Calculations on ScRhAu₂ (space group P4/mmm) (ε_[110] = -1.5%, uniaxial) with PBEsol yield a V/N of 16.1 A^3/atom. Calculations on Be₂Mg₂Se₃Te (space group R3m) with PBEsol yield a V/N of 22.7 A^3/atom. Calculations on niggliite (PtSn) ((112̄0) in-plane biaxial strain of +1.6%) with LDA yield a V/N of 19.7 A^3/atom. In experiments on unstrained PtSn (P63/mmc), the volume is 19.78 Å³/atom (diffraction). With r2SCAN+SOC, we obtain for MgGaAlSeS₂Te (space group P1) ((001) in-plane biaxial strain of +1.6%) a V/N of 25.9 A^3/atom. With r2SCAN-L, we obtain for ordered AlP₀.₅As₀.₅ (space group R3̄m) ((0001) in-plane biaxial strain of +0.8%) a V/N of 17.2 A^3/atom. Calculations on Y₆WO₁₂ (space group R3̄) with PBEsol yield a V/N of 13.3 A^3/atom. In the lab, it shows a volume of 13.48 Å³/atom (diffraction). With PBEsol, we obtain for Cs2KAsF6 (space group Fm-3m) a V/N of 19.5 A^3/atom. Calculations on K₂CuIrH₆ (space group P3̄m1) with rev-vdW-DF2 yield a V/N of 13.7 A^3/atom. With WC, we obtain for Cd4SSe2Te (space group I-42m) a V/N of 29.1 A^3/atom. With HSE06, we obtain for Ag₂CoBr₄ (space group I4̄2m) a V/N of 32.6 A^3/atom. Calculations on NaGeP (space group R3m) with PET-OMat-S (machine-learned potential) yield a V/N of 22.2 A^3/atom. Calculations on Hf2TiV6Mn3 (space group Immm) with PBEsol yield a V/N of 13.7 A^3/atom.